Simulation summary

zinc-blende AlAs [F-43m] (+1.5% biaxial strain in the (110) plane) was studied in PBEsol, where its mean atomic volume equals 23.4 Å³/atom. Experiment gives unstrained AlAs (F-43m) a volume of 22.67 Å³/atom (diffraction).

pyrite-type SnO2 [Pa-3] (+1.5% shear strain between [110] and [001]) was studied in HSE06, where its average nearest-neighbor distance ⟨d$_{NN}$⟩ equals 2.071 Å, its d$_{min}$(Sn–first shell) equals 2.065 Å and its maximum first-shell Sn–neighbour separation r$_{max}$ equals 2.090 Å.